PBE run on Tl2CdGeTe4 (space group I-42m), Pb substituting for Tl, 25% Pb finished: computed widest gap near the Fermi level = 0.314 eV, computed gap between filled and empty levels = 0.000 eV
r2SCAN run on ScAlN2 (space group P-4m2), neutral Sc vacancy defect (v_Sc), cell size N_atoms = 32 finished: computed widest gap near the Fermi level = 1.454 eV, computed gap between filled and empty levels = 0.665 eV
HSE06 run on GeSiC2 (space group P3m1), neutral C vacancy defect (v_C) (next to 4 Ge), (0001)-oriented, in-plane biaxial strain of -1%, supercell size 32 atoms finished: computed widest gap near the Fermi level = 0.602 eV, computed gap between filled and empty levels = 0.000 eV
PBEsol0 run on Hf2ZrSe6 (space group P-3m1), neutral Hf-on-Zr antisite, 36-atom cell finished: computed widest gap near the Fermi level = 1.395 eV, computed gap between filled and empty levels = 1.395 eV
HSE03 run on Cd5SeTe4 (space group Cm) finished: computed widest gap near the Fermi level = 1.134 eV, computed gap between filled and empty levels = 1.134 eV; vs experimental value: Cd5SeTe4 (alloy, F-43m): band gap 1.43 eV (photoluminescence)
LDA run on Al4PAs2Sb (space group P-42m), neutral As-on-Sb antisite, 64-atom cell finished: computed widest gap near the Fermi level = 0.724 eV, computed gap between filled and empty levels = 0.724 eV
HSE06@PBE run on M'-YTaO4, neutral Y vacancy defect (v_Y), cell size N_atoms = 24 finished: computed widest gap near the Fermi level = 3.362 eV, computed gap between filled and empty levels = 1.014 eV, net spin moment of the cell = 3 μB, largest spin moment on one atom = 0.311 μB; vs experimental value: YTaO4 (P2/c): optical gap 5.1 eV (at an unstated temperature, from absorption and luminescence, on a powder)
PBE+D3(BJ) run on HfSSe (space group P3m1), neutral S-on-Se antisite (S_Se), (0001)-oriented, in-plane biaxial strain of +1%, supercell size 27 atoms finished: computed widest gap near the Fermi level = 0.730 eV, computed gap between filled and empty levels = 0.730 eV